1T-PtS2 in P-3m1, -3.6% biaxial strain in the (0001) plane, other dimensions held by rev-vdW-DF2 (remark: without LO-TO splitting) => highest-frequency Γ mode without LO–TO splitting 345 cm⁻¹; vs experimental value: PtS2 (P-3m1): highest zone-centre phonon 343 cm⁻¹ (film, Raman)
ordered RuGe0.5Si0.5 in P21, #4, -0.75% uniaxial strain along [010] by HSE06@PBE (remark: doubtful: the k-points may have missed a band edge, or a crossing of bands) => calculated band gap 0.27 eV; vs experimental value: unstrained RuGe0.5Si0.5 (alloy, P213): band gap 0.2 eV (electrical transport)
Co1 Er2 Ge3 Ho1 in C2/m, #12 by PBE => unit-cell edge length a 10.56 Å, cell parameter along the b axis 4.192 Å, c-axis length 13.68 Å, angle β between the conventional lattice vectors a and c 110.5 deg
Al1 O7 Sc1 Si2 in C2, #5 by PBE => min. Al–1NN distance 1.918 Å, longest Al–X distance (X = first-shell neighbor) 2.003 Å
C15 ZrV2 by r²SCAN+SOC => formation energy from the elements 0.08 eV per atom
Pt3 Se5 Te1 in P3m1, #156, +0.8% biaxial strain in the (0001) plane by rev-vdW-DF2 (remark: doubtful) => electronic DOS in a window of about ±0.2 eV centered on the Fermi energy 0.363 states/eV per atom
Ba1 Bi1 Li1 in P-6m2, #187 by PBEsol => conduction-band effective mass 0.07 m_e
Ba3Ti2ZrO9 in Cmmm by r²SCAN+rVV10 => calculated direct band gap 2.594 eV
AlInO3 in R3c by PBEsol => C13 92.36 GPa, C33 250.9 GPa, C44 93.60 GPa, Poisson's ratio νH in the Hill approximation 0.263, longitudinal sound velocity vl (polycrystalline) 7.164 km s⁻¹, transverse acoustic velocity vT in polycrystalline form 4.061 km s⁻¹
ordered Sn1.5GeSi0.5N4 in Pm, #6, +0.75% uniaxial strain along [100] by HSE06@PBE => calculated direct band gap 2.014 eV
boron arsenide, ultrathin sheet by r2SCAN => EA 4.11 eV
As1 Ga1 P1 Tl1 in R3m, #160 by PBE => crystallographic density Dx 6.039 g/cm^3, average nearest-neighbor distance 2.526 Å, unit-cell edge length a 4.178 Å, c-axis length 20.74 Å, mean bond length between the Tl site and its 4 nearest neighbours 2.651 Å
Hf1 O9 Pb3 Ti2 in P4mm, #99 by SevenNet-0 (machine-learned potential) (remark: doubtful: it relaxed to a cell whose proportions differ from the given one's by over 8%) => arithmetic mean of the Voigt and Reuss shear moduli 32.58 GPa, isotropic Young's modulus in the Voigt–Reuss–Hill (VRH) scheme 83.24 GPa, C11 197.9 GPa, C12 83.16 GPa, C13 61.71 GPa, C33 39.36 GPa
ordered AlTe0.25Se0.25S0.5 in P3m1, #156, +1.5% uniaxial strain along [1-100] by HSE06+D3(BJ) => calculated direct band gap 1.813 eV
NbFeSb in F-43m by SevenNet-l3i5 (machine-learned potential) => atomic volume 17.7 A^3/atom
Hf2 S4 Se2 Ti1, ultrathin sheet by HSE06 => VBM depth below vacuum 6.29 eV
post-perovskite calcium iridate by PBEsol (remark: doubtful) => net magnetization 0.09 Bohr magnetons per atom; vs experimental value: saturation moment per atom 0.008 μB (polycrystal, 5 K, SQUID magnetometry)
Co2 Mo3 Ni1 in Cmmm, #65 by PBE => electronic DOS in a window of about ±0.2 eV centered on the Fermi energy 0.778 states/eV per atom
Si2GeSn in P3m1 by PET-OMat-S (machine-learned potential) => atomic volume 24.4 A^3/atom
MgS in F-43m by PBE+SOC => Poisson's ratio νH in the Hill approximation 0.339, longitudinal sound velocity vl (polycrystalline) 6.293 km s⁻¹, transverse acoustic velocity vT in polycrystalline form 3.106 km s⁻¹, θD from elastic constants 361.9 K
ordered Sn0.5Ge0.5 in C2/m, #12 by PBEsol (remark: without LO-TO splitting) => highest-frequency Γ mode without LO–TO splitting 163 cm⁻¹
GeBi2Te4, sheet, -1% uniaxial strain along a shortest lattice vector by SCAN => conduction-band effective mass 0.10 m_e
galena (lead sulphide) by LDA => atomic volume 24.5 A^3/atom; vs experimental value: volume 25.91 Å³/atom (150 K, diffraction)
CuInBr4 in C2/m by PBE+D3(BJ) => atomic volume 26.8 A^3/atom
Au7In3Sn2Bi3 in P3m1 by PET-OMAD-S (machine-learned potential) => atomic volume 23.7 A^3/atom
ordered Ni3Ge0.5Si0.5 in P4/mmm, #123, -3% biaxial strain in the (001) plane, other dimensions held by PBE => strain energy per atom 31.97 meV per atom, average in-plane stress (σxx + σyy)/2 (tensile > 0) -16.10 GPa
NdLaBr4, sheet by RPBE => workfunction 4.01 eV
HfZrTi2O8 in Pm, +1.5% uniaxial strain along [010], other dimensions held by HSE06+D3(BJ) => calculated direct band gap 4.546 eV
MgAc4HgGe2 in R-3m by PET-OMat-S (machine-learned potential) => atomic volume 31.6 A^3/atom
ordered In0.25Ga0.625Al0.125N in P3m1, #156, -0.8% biaxial strain in the (0001) plane by PBE => calculated direct band gap 0.551 eV
scandium niobate in Cmmm, #65 by MACE-MPA-0 (machine-learned potential) => arithmetic mean of the Voigt and Reuss shear moduli 81.31 GPa, isotropic Young's modulus in the Voigt–Reuss–Hill (VRH) scheme 210.9 GPa
K2 O6 Ta1 V1 in Amm2, #38 by MACE-MPA-0 (machine-learned potential) => B0 88 GPa